Simulation summary

* NaMgHBr2 [Pmmm]: GGA-PBE volume 22.1 Å³/atom
* Ti₄IrPd₃ [P4/mmm, #123]: MACE-MPA-0 (machine-learned potential) volume 15.6 Å³/atom
* ordered In₀.₅Ga₀.₅P₀.₂₅Sb₀.₂₅As₀.₅ [C2, #5], at 4 GPa: GGA-PBE volume 25.5 Å³/atom
* GeHf₃O₈ [P2/m, #10]: optB88-vdW volume 11.8 Å³/atom
* HfO2 [Pbca]: GGA-PBEsol volume 13.0 Å³/atom; vs experimental value: volume 11.04 Å³/atom (diffraction)
* TaPtSe₄ [C2/m, #12], at 3 GPa: PBE+D3(BJ) volume 20.4 Å³/atom
* CoTi₂ [Fm-3m, #225]: GGA-PBEsol volume 15.6 Å³/atom; vs experimental value: CoTi2 (Fd-3m): volume 12.70 Å³/atom (diffraction)
* InGa3P4 [R3m], -3% biaxial strain in the (0001) plane: GFN1-xTB (tight binding) volume 22.2 Å³/atom
* GaAlN2 [Pmc21], -1% uniaxial strain along [010]: GGA-PBEsol volume 10.9 Å³/atom
* Pd2In3 [P-3m1]: GGA-PBE volume 20.7 Å³/atom
* NbRu [P4/mmm, #123], at 20 GPa: GGA-PBEsol volume 14.4 Å³/atom; vs experimental value: NbRu (P4/mmm) at ambient pressure: volume 15.21 Å³/atom (diffraction)
* Ta₂NbN₃ [P-6, #174]: GGA-PBEsol volume 11.2 Å³/atom
* ordered Mg₀.₅Zn₀.₅S₀.₅Se₀.₅ [P3m1, #156]: PET-OMAD-S (machine-learned potential) volume 22.5 Å³/atom
* La₂YTaO₇ [Cmmm, #65], at 7.5 GPa: SCAN volume 13.9 Å³/atom
* Al₅BN₆ [P3m1, #156], at 10 GPa: GGA-PBEsol volume 9.3 Å³/atom
* ordered In₀.₂₅Al₀.₇₅As [P-43m, #215], +1.5% uniaxial strain along [001]: GFN1-xTB (tight binding) volume 22.7 Å³/atom
* zinc silicon nitride [P3m1, #156], at 6 GPa: DFT-LDA volume 9.9 Å³/atom
* Sc3GaC [Pm-3m]: GGA-PBE volume 18.0 Å³/atom
* β-NiZn [Pm-3m], -3.6% uniaxial strain along [001]: MACE-MPA-0 (machine-learned potential) volume 12.0 Å³/atom; vs experimental value: unstrained NiZn (Pm-3m): volume 12.30 Å³/atom (diffraction)
* Al₃B₅As₈ [Pm, #6]: rev-vdW-DF2 volume 17.1 Å³/atom
* Cs₂AuF₄ [I4/mmm, #139], +1.2% biaxial strain in the (001) plane: PET-MAD-S 1.6 (machine-learned potential) volume 22.3 Å³/atom
* Nb₄V₂C₃N₃ [P3m1, #156], +1% biaxial strain in the (11-20) plane: GGA-PBEsol volume 10.2 Å³/atom
* BaCaNI [Pmm2, #25]: GGA-PBE volume 35.1 Å³/atom
* Cd3Hg2S5 [I-4m2]: GGA-PBEsol volume 25.1 Å³/atom